Crystal; Space group; System; Functional; Remark; Result; experiment
Cu3Ca2SrO6; P2/m; F substituting for O (site 1 of 2), 1 in every 12 substituted; DFT (PBEsol); -; density of states N(E) averaged over approximately E_F ± 0.4 eV 0.190 states/eV per atom; -
Ce2O3; -; (0001) film, about 12 Å thick, with S for the outermost O; DFT (r2SCAN); -; net magnetic moment μ 0.40 μB per atom; -
Cd2SrAs2; P-3m1; -; HSE06@PBE; -; theoretical minimum direct energy gap 0.914 eV; -
ordered W0.5Mo0.5Se2; Pmma; 2D sheet, 2L; PBE+D3(BJ); -; ionization energy 5.00 eV; -
InS; P63/mmc; 2D sheet, 1L; HSEsol; -; theoretical bandgap energy 2.76 eV; bulk InS (β, orthorhombic, Pnnm): band gap 2.07 eV (indirect)
(110) Al2PtCo surface; P4/mmm; 8.5-Å-thick slab; DFT (LDA); doubtful: it includes the strain energy of another functional's geometry; surface energy 1.88 J/m^2; -
3R-WS2; R3m; 2D sheet, 1L; hybrid DFT (HSE06); -; theoretical bandgap energy 2.42 eV; WS2 (R3m): optical gap 2.0 eV (nanostructure, 1 layer, 295 K, photoluminescence)
YAgMg; P-62m; -; SevenNet-l3i5 (machine-learned potential); doubtful: it relaxed to a cell whose proportions differ from the given one's by over 8%; E_f -0.13 eV/atom; -
Rh3LaB2; P6/mmm; -; DFT (PBE); -; density of states N(E) averaged over approximately E_F ± 0.4 eV 0.454 states/eV per atom; -
AlAgRbKF6; F-43m; -; DFT (PBEsol); doubtful; hole conductivity effective mass (directional harmonic mean) 5.452 m₀; -
antifluorite Li2Se; Fm-3m; -; DFT (r2SCAN); -; atomic volume 17.9 Å³ per atom; volume 18.05 Å³/atom (diffraction)
Hf8C3N5; P-1; neutral Hf-site vacancy (site 2 of 4), 32-atom simulation cell; DFT (r2SCAN); -; density of states N(E) averaged over approximately E_F ± 0.4 eV 0.250 states/eV per atom; -